Task: estimate the PET-OMat-S (machine-learned potential) result for ZrHf$_2$Mo in P4/mmm (remark: without LO-TO splitting).
Answer: ω$_{max}$(Γ) 156 cm-1

Task: estimate the r2SCAN+D3(BJ) result for phosphorus pentafluoride in P6$_3$/mmc (P = 1.5 GPa) (remark: without LO-TO splitting).
Answer: ω$_{max}$(Γ) 1009 cm-1

Task: estimate the SevenNet-l3i5 (machine-learned potential) result for Sc$_2$SbBi in P6$_3$/mmc ((0001) plane strained biaxially by +1.5%, remaining dimensions unchanged) (remark: without LO-TO splitting).
Answer: ω$_{max}$(Γ) 191 cm-1

Task: estimate the r2SCAN meta-GGA result for Be$_3$Mg$_3$S$_5$Te in P3m1 (remark: without LO-TO splitting).
Answer: ω$_{max}$(Γ) 624 cm-1

Q: What does HSE06 hybrid DFT give for Ti3Co in Immm (+4.5% shear strain between [100] and [001]) (remark: without LO-TO splitting)?
A: The ω$_{max}$(Γ) is 302 cm-1.

Task: estimate the r2SCAN meta-GGA result for V$_3$Cu$_2$ in I4/mmm (P = 4 GPa) (remark: without LO-TO splitting).
Answer: ω$_{max}$(Γ) 326 cm-1

Task: estimate the r2SCAN meta-GGA result for CdGeIn$_4$O$_8$ in R3m (remark: without LO-TO splitting).
Answer: ω$_{max}$(Γ) 668 cm-1

Task: estimate the PET-OMat-S (machine-learned potential) result for Cu$_2$AuIn in P4/mmm (remark: without LO-TO splitting).
Answer: ω$_{max}$(Γ) 178 cm-1

Task: estimate the GGA-PBEsol result for Ga$_2$Se$_2$Te in I4$_1$md ((110) plane strained biaxially by -4.5%, remaining dimensions unchanged) (remark: without LO-TO splitting).
Answer: ω$_{max}$(Γ) 302 cm-1

Task: estimate the GGA-PBEsol result for MgHfPtZn in F-43m (remark: without LO-TO splitting).
Answer: ω$_{max}$(Γ) 271 cm-1

Q: What does BLYP give for Ge$_3$Si in Pmma (remark: without LO-TO splitting)?
A: The ω$_{max}$(Γ) is 363 cm-1.

Task: estimate the GGA-PBEsol result for FeCoNi$_2$ in P4/mmm (remark: without LO-TO splitting).
Answer: ω$_{max}$(Γ) 288 cm-1

Task: estimate the Stillinger-Weber (force field) result for Cd$_3$Zn$_2$Se$_2$Te$_3$ in Imm2 (remark: without LO-TO splitting).
Answer: ω$_{max}$(Γ) 305 cm-1

Q: What does PET-OMat-S (machine-learned potential) give for In$_3$Al$_2$PSb$_4$ in R3m (remark: without LO-TO splitting)?
A: The ω$_{max}$(Γ) is 402 cm-1.

Q: What does SevenNet-0 (machine-learned potential) give for TaRhNi4 in F-43m (remark: without LO-TO splitting)?
A: The ω$_{max}$(Γ) is 406 cm-1.

Q: What does r2SCAN+rVV10 give for Ge2TeSe6 in C2/m (on the lattice of Sn2TeSe6) (remark: without LO-TO splitting)?
A: The ω$_{max}$(Γ) is 254 cm-1.

Task: estimate the HSE06 hybrid DFT result for LaAuCu$_2$ in R3m (remark: without LO-TO splitting).
Answer: ω$_{max}$(Γ) 177 cm-1

Q: What does DFT-LDA give for Cd$_4$SeTe$_3$ in P4/mmm (remark: without LO-TO splitting)?
A: The ω$_{max}$(Γ) is 146 cm-1.

Q: What does r2SCAN meta-GGA give for ZrNiSi$_2$ in P4/nmm (remark: without LO-TO splitting)?
A: The ω$_{max}$(Γ) is 387 cm-1.

Q: What does PET-MAD-S 1.6 (machine-learned potential) give for PdAg$_5$ in Cmmm (remark: without LO-TO splitting)?
A: The ω$_{max}$(Γ) is 168 cm-1.

Q: What does PET-MAD-S 1.6 (machine-learned potential) give for In$_2$Al$_5$As$_4$Sb$_3$ in R3m (remark: without LO-TO splitting)?
A: The ω$_{max}$(Γ) is 368 cm-1.

Task: estimate the r2SCAN meta-GGA result for Pb$_3$Sn$_3$S$_4$Se$_2$ in P3m1 (remark: without LO-TO splitting).
Answer: ω$_{max}$(Γ) 233 cm-1

Task: estimate the GGA-PBEsol result for Cr3Si in Fm-3m (remark: without LO-TO splitting).
Answer: ω$_{max}$(Γ) 389 cm-1

Q: What does SevenNet-l3i5+D3(BJ) (machine-learned potential) give for SrMg2Bi2 in I4/mmm (remark: without LO-TO splitting)?
A: The ω$_{max}$(Γ) is 220 cm-1.

Task: estimate the HSE06 hybrid DFT result for L12 Au$_3$Cu (ε$_{biax}$ = +1% in the (110) plane) (remark: without LO-TO splitting).
Answer: ω$_{max}$(Γ) 156 cm-1

Task: estimate the SevenNet-l3i5 (machine-learned potential) result for In$_2$Ga$_2$AsP$_2$Sb in P2 (P = 2 GPa) (remark: without LO-TO splitting).
Answer: ω$_{max}$(Γ) 321 cm-1

Q: What does HISS give for ZrNi$_4$Au in F-43m (remark: without LO-TO splitting)?
A: The ω$_{max}$(Γ) is 374 cm-1.

Q: What does GGA-PBEsol give for IrBiS in Pca2$_1$ (remark: without LO-TO splitting)?
A: The ω$_{max}$(Γ) is 343 cm-1.
Measurements on IrBiS (P213) find a highest zone-centre phonon of 328.8 cm⁻¹ (single crystal, 295 K, Raman).

Task: estimate the GGA-PBEsol result for NbV3Ni8 in Immm (+1% biaxial strain in the (001) plane, other dimensions held) (remark: without LO-TO splitting).
Answer: ω$_{max}$(Γ) 280 cm-1

Task: estimate the r2SCAN meta-GGA result for WIn$_2$SbO$_8$ in Cmmm (remark: without LO-TO splitting).
Answer: ω$_{max}$(Γ) 809 cm-1

Task: estimate the r2SCAN+D3(BJ) result for Sb$_2$SnSe$_5$ in P1 (ε$_{biax}$ = -0.8% in the (001) plane) (remark: without LO-TO splitting).
Answer: ω$_{max}$(Γ) 249 cm-1

Q: What does r2SCAN meta-GGA give for Sn$_4$PbSe$_5$ in I4/m (P = 4 GPa) (remark: without LO-TO splitting)?
A: The ω$_{max}$(Γ) is 143 cm-1.